optB88-vdW gives AgZnInSe₃(010) (Cm) (4.1 Å film) an E_vac − E_VBM of 5.69 eV.

mBEEF gives a 2D sheet of YTeBr (Pmmn) (2 layers) an E_vac − E_VBM of 6.00 eV.

HSE06 hybrid DFT predicts that Li₄IrO₄(101) (I4/m) (9.8 Å film) (remark: not the ground state) has an E_vac − E_VBM of 5.34 eV.

TASK gives a 2D sheet of Hf₄ZrS₄Se₆ an E_vac − E_VBM of 6.26 eV.

HSE06 hybrid DFT predicts that Cu substituting for Mn in a sheet of Ca2MnI6 (1 in 4) (remark: doubtful: the cell's symmetry or starting geometry may have kept it from a lower structure) has an E_vac − E_VBM of 6.88 eV.

PBEsol+D3(BJ) predicts that a thin film exposing the (100) face of Pb₄CdTe₅ (about 8 Å thick ({322} on the underlying cubic axes), with S for the outermost Te) has an E_vac − E_VBM of 4.59 eV.

TM gives Fr₃OI(101̄0) (P6₃/mmc) (14.1 Å film) an E_vac − E_VBM of 3.16 eV.

DFT (PBEsol) predicts that EuHfS₃(001) (Pnma) (12.9 Å film) has an E_vac − E_VBM of 4.23 eV.

MS0 predicts that the (100) surface of LiAgSO4 (I-4) (10.1 Å film) has an E_vac − E_VBM of 6.81 eV.

HISS gives MgZn₃SeTe₃(010) (Cm) (10.7 Å film) an E_vac − E_VBM of 6.22 eV.

DFT (PBEsol) predicts that the (111) surface of ceria (CeO₂) (15.6 Å film) has an E_vac − E_VBM of 6.33 eV. In experiments on CeO2 (Fm-3m), the ionisation energy is 7.55 eV (film, (111) face, photoelectron spectroscopy).

HSE06 hybrid DFT predicts that Ba₂CaMoO₆(010) (C2/m) (5.9 Å film) has an E_vac − E_VBM of 5.65 eV.

r2SCAN meta-GGA gives lithium zinc germanate(010) (Pmn2₁) (11.0 Å film) an E_vac − E_VBM of 6.34 eV.

DFT (PBEsol) gives K₂CdGeSe₄(001) (I4̄2m) (10.2 Å film) an E_vac − E_VBM of 5.28 eV.

DFT (PBEsol) gives Cl substituting for Br in a sheet of Sr2SeBr2 (1 in 14) (remark: doubtful) an E_vac − E_VBM of 6.71 eV.

TASK predicts that sodium peroxide(110) (Cmce) (10.7 Å film) has an E_vac − E_VBM of 2.98 eV.

r2SCAN meta-GGA gives InGaO₂(112̄0) (R3̄m) (6.0 Å film) an E_vac − E_VBM of 4.47 eV.

r2SCAN meta-GGA gives the (010) surface of BaLaNO (Pca21) (8.6 Å film) an E_vac − E_VBM of 1.63 eV.

HSE06 hybrid DFT predicts that a 2D sheet of Sn₂InSbSe₅ (Cmc2₁) (2 layers) has an E_vac − E_VBM of 4.90 eV.

DFT (PBEsol) predicts that the (010) surface of LiC2HO2 (P-1) (4.7 Å film) has an E_vac − E_VBM of 6.18 eV.

DFT-LDA predicts that MgNiO₃(0001) (R3̄) (9.0 Å film) has an E_vac − E_VBM of 7.87 eV.

r2SCAN meta-GGA gives a thin film exposing the (112̄0) face of MgCuAs (about 8 Å thick (on the ordered crystal's own axes), with Zn for the outermost Mg) an E_vac − E_VBM of 4.67 eV.

r2SCAN meta-GGA gives tristrontium dibismuthide(101̄1) (R3̄c) (10.4 Å film) an E_vac − E_VBM of 3.47 eV.

r2SCAN+D3(BJ)-ATM gives Sn₂OFBr(110) (Cmme) (10.3 Å film) an E_vac − E_VBM of 5.48 eV.

DFT (PBEsol) predicts that the (11-20) surface of Li4BaBi2 (R-3m) (12.1 Å film) has an E_vac − E_VBM of 3.79 eV.

HSE06 hybrid DFT predicts that the (100) surface of Cs2AgCuBr6 (I4/mmm) (3.7 Å film) has an E_vac − E_VBM of 6.74 eV.

r2SCAN meta-GGA gives LaSeO₃F(001) (P2₁/m) (13.4 Å film) an E_vac − E_VBM of 5.59 eV.

HSE12s predicts that Cs₂TlAs(010) (P2₁/m) (5.0 Å film) has an E_vac − E_VBM of 1.71 eV.

DFT-LDA gives a sheet of RhTeBr (P21/m) (2 layers) an E_vac − E_VBM of 5.93 eV.

PBEsol+D3(BJ) predicts that MgZnS₂(110) (I4̄2d) (9.8 Å film) has an E_vac − E_VBM of 6.20 eV.

rVV10 gives a 2D sheet of germanium monoxide (Pmn2₁) (2 layers) an E_vac − E_VBM of 5.31 eV.

SG4 gives a neutral S vacancy (6-fold site) in a sheet of CaBi2S4 (28-atom cell) (remark: doubtful) an E_vac − E_VBM of 5.11 eV.